First-principles data

* Hf2TiCN2 (P-3m1): LDA density of states within about 0.4 eV of the Fermi level 0.323 states/eV per atom
* open-framework silicon (Si24) (Cmcm): GFN1-xTB (tight binding) calculated widest gap near the Fermi level 0.476 eV, calculated gap between filled and empty levels 0.476 eV; vs experiment: band gap = 1.3 eV (Si24, orthorhombic, direct, approximate value)
* Hf3ZrO8 (Amm2), neutral O vacancy (site 5 of 6), 24-atom cell: HSE06@PBE calculated widest gap near the Fermi level 3.635 eV, calculated gap between filled and empty levels 2.263 eV
* InGa2PAs2 (P3m1), (11-20) surface, 4.0 Å film: r2SCAN ionization energy 5.58 eV
* Mg3ZnSe4 (R-3m): PBE+D3(BJ) mean electron effective mass 0.26 m_e
* Ti4CS (I-4m2), (100) surface, 8.9 Å film: RPBE (remark: doubtful: it includes the strain energy of another functional's geometry) surface energy 1.01 J/m2
* Ga4SbP3 (P-43m): LDA calculated band gap 0.32 eV
* CoFe (Cmmm), (100) surface, 8.5 Å film: r2SCAN calculated band gap 0.00 eV; vs experiment: bulk CoFe (phase not stated): band gap = 0 eV (metallic, no gap)
* zinc-blende CdSe (F-43m): SCAN volume 28.8 Å³/atom; vs experiment: CdSe (P63mc): volume = 28.05 Å³/atom (diffraction)
* barium monosilicide (Cmcm), (001) surface, 10.2 Å film: PBEsol surface energy 0.65 J/m2
* aluminum antimonide (P3m1), neutral v_{Sb}, under +1% of biaxial strain in the (0001) plane, 36-atom cell: HSEsol calculated gap between filled and empty levels 0.000 eV, largest spin moment on one atom 0.148 μB
* ZrWAl6 (C2/m), neutral H interstitial, under +1% of biaxial strain in the (001) plane ({101} on the underlying tetragonal axes), 24-atom cell, from the pure elements: PBEsol formation energy 0.32 eV
* α-ThSi2-type lanthanum disilicide (I41/amd): PBE lattice constant a 4.337 Å, lattice constant c 13.87 Å; vs experiment: a = 4.28 Å (ThSi2 type)
* NiPt3Si4 (Pm), As_{Si} (next to 1 Ni, 5 Pt and 2 Si), 25% As: r2SCAN density of states within about 0.4 eV of the Fermi level 0.313 states/eV per atom
* Al6P2As3Sb (Cm), (010) surface, 6.1 Å film: PBE ionization energy 5.30 eV
* Re3S4Cl (P-1), ultrathin sheet, 1 layer: PBE+D3(BJ) electron affinity 5.28 eV